First-principles data

1. AlGa5N6(10-10) slab (No. 157), 9.6 Å film: GGA-PBE mean distance to the closest neighbouring atom 1.901 Å, z_max − z_min of the slab's atomic positions 8.084 Å, smallest interatomic separation 1.848 Å
2. Sn2Pt2SbS7 (No. 156), far pair: r²SCAN+D3(BJ) (remark: doubtful) pair interaction energy (negative = attractive) 0.984 eV
3. MgZn2O3 (No. 157), neutral O vacancy (next to 4 Zn), 36-atom cell, from the pure elements: MACE-MPA-0 (machine-learned potential) formation energy 4.38 eV
4. TaNbCN (R3m), (11-20) surface, 6.3 Å film: GGA-PBE work function 3.94 eV
5. MgZnO2 (Cm): HSE calculated largest eigenvalue gap in the neighborhood of the Fermi level 3.831 eV, calculated electronic gap between occupied and empty levels 3.831 eV; vs measured: MgZnO2 (alloy, P63mc): band gap = 4.5 eV (film)
6. zinc blende CdSe(1 1 0) slab, 12.9 Å film: GGA-PBEsol conduction band minimum below the vacuum level 4.56 eV; vs measured: CdSe (wurtzite, P63mc): electron affinity = 4.95 eV (300 K)
7. TiPI (No. 156): MACE-MPA-0 (machine-learned potential) (remark: doubtful: it includes the strain energy of another functional's geometry) E_f -0.59 eV atom⁻¹
8. Mg3HgGe2Se8 (No. 5): GGA-PBE average nearest-neighbor distance around Hg (CN = 4) 2.720 Å, average nearest-neighbor distance around Mg (CN = 4) 2.617 Å
9. Ga3Al2As4Sb (No. 8), P incorporated on the As sublattice (site 2 of 4), 1 in 12: GGA-PBEsol ΔE_sub -0.10 eV
10. Ge3Si (No. 156): PET-OMat-S (machine-learned potential) volume 22.9 Å³/atom
11. orthorhombic Ni2Ge(0 0 1) slab, 7.3 Å film: GGA-PBE near-Fermi-level density of states (DOS, window half-width ≈ 0.2 eV) 0.612 states/eV per atom
12. MgPbO2 (No. 99), nanosheet, 2 layers: rev-vdW-DF2 calculated E_g^dir 1.571 eV
13. BiSbTe3 (No. 160), nanosheet, 3 layers: PBE+D3(BJ) (remark: doubtful) ionization energy 4.77 eV
14. Ga6P5N (No. 157): revPBE+D3(BJ) (remark: doubtful: it includes the strain energy of another functional's geometry) E_f -0.37 eV atom⁻¹
15. Ga2AlN3(11-20) slab (No. 156), 4.8 Å film: HSE calculated E_gap 2.43 eV; vs measured: Ga2AlN3 (alloy, P63mc): band gap = 4.09 eV (film, photoluminescence peak)
16. PtPdGeSi (No. 26), neutral native Pt interstitial, 32-atom cell, from the pure elements: optB88-vdW (remark: doubtful: it includes the strain energy of another functional's geometry) formation energy 2.14 eV